DFT results

Task: estimate the HSE06 result for BaSi2 (P4332).
Answer: volume per atom 25.2 Å3/atom
As measured, BaSi2 (P-3m1) has a volume of 25.20 Å³/atom (diffraction).

Q: What does PET-MAD-S 1.6+D3(BJ) (machine-learned potential) give for CaV2O6 (C2/m)?
A: The volume per atom is 13.7 Å3/atom.

Q: What does optB88-vdW give for sulfur (P3$_{2}$21)?
A: The volume per atom is 24.2 Å3/atom.
Experimentally, S (Fddd) has a volume of 25.78 Å³/atom (diffraction).

Q: What does EAM (force field) give for Mg$_{5}$Ni (P4/mmm) (remark: doubtful: it relaxed to a cell whose proportions differ from the given one's by over 8%)?
A: The volume per atom is 20.8 Å3/atom.

Task: estimate the HSE06 result for Tl2Se5 (C2/m).
Answer: volume per atom 29.0 Å3/atom

Task: estimate the PBEsol result for TiVMoCo (F-43m).
Answer: volume per atom 13.2 Å3/atom

Q: What does PBEsol give for Sc$_{8}$Cd$_{3}$Ag (C2/m)?
A: The volume per atom is 21.8 Å3/atom.

Q: What does MACE-MPA-0 (machine-learned potential) give for lithium peroxide (P4$_{2}$/mnm)?
A: The volume per atom is 10.2 Å3/atom.
Experimentally, LiO (P63/mmc) has a volume of 8.47 Å³/atom (diffraction).

Task: estimate the PBEsol result for Nb2MoAl12 (Cm).
Answer: volume per atom 16.5 Å3/atom

Task: estimate the PBEsol result for Pd$_{3}$Rh$_{4}$PtAg$_{4}$ (Cm).
Answer: volume per atom 14.9 Å3/atom

Task: estimate the MACE-MPA-0 (machine-learned potential) result for Li$_{4}$IrO$_{5}$ (I4/m).
Answer: volume per atom 9.2 Å3/atom

Q: What does TM give for melilite-type Be$_{2}$Pr$_{2}$GeO$_{7}$ (remark: not the ground state)?
A: The volume per atom is 11.8 Å3/atom.
In experiments on it, the volume is 11.87 Å³/atom (diffraction).